{"formula": "Ba2SbH", "sg": "P4/nmm", "xc": "HSE06", "calculated direct band gap [eV]": 1.19}
{"formula": "LiGe2N3", "sg": "C2/m", "xc": "HSE06", "calculated direct band gap [eV]": 2.86, "expt.": "LiGe2N3 (Cmc21): optical gap = 3.9 eV (at room temperature, by diffuse reflectance, on a powder)"}